Computed values

formula	symmetry	case	experimental value	theory	average volume per atom [Å^3/atom]
ZrMoSe<sub>3</sub>Te	P3m1	+1% biaxial strain in the (0001) plane	-	r2SCAN+rVV10	24
sodium barium antimonide NaBaSb	F-43m	-	-	r2SCAN meta-GGA	41
ordered HfTa<sub>0.5</sub>Nb<sub>0.5</sub>C<sub>2</sub>	Pmm2	-	-	DFT-LDA	11
Hg<sub>6</sub>S<sub>2</sub>Te<sub>3</sub>Se	P1	-	-	DFT (PBEsol)	30
GaSb3STe5	R3m	at 1 GPa	-	r2SCAN+rVV10	29
lithium lanthanum scandium telluride Li<sub>2</sub>LaScTe<sub>4</sub>	P2/m	-	-	PET-MAD-S 1.6 (machine-learned potential)	29
BeMg2O3	Imm2	-	-	DFT (PBEsol)	10
hafnium niobium carbide Hf<sub>3</sub>NbC<sub>4</sub>	Pmmm	-	-	r2SCAN meta-GGA	12
Ag<sub>2</sub>HgSnS<sub>2</sub>Se<sub>2</sub>	Fmm2	-1.2% biaxial strain in the (001) plane	-	DFT (PBEsol)	25
Co-Al compound Co<sub>2</sub>Al<sub>3</sub>	I4/mmm	-	-	PET-OMat-S (machine-learned potential)	12
ordered Si<sub>0.5</sub>Ge<sub>0.5</sub>	Amm2	-	-	PET-OMat-S (machine-learned potential)	22
sodium scandium oxide NaScO<sub>2</sub>	R3m	-	NaScO2 (R-3m): volume 11.77 Å³/atom (diffraction)	PET-OMAD-S (machine-learned potential)	12